formula	symmetry	method	V/N [Å^3/atom]	experiment
monoclinic Cu₂HgGeS₄	C2, no. 5	GGA-PBEsol	19.6	Cu2HgGeS4 (I-42m): volume = 19.84 Å³/atom (diffraction)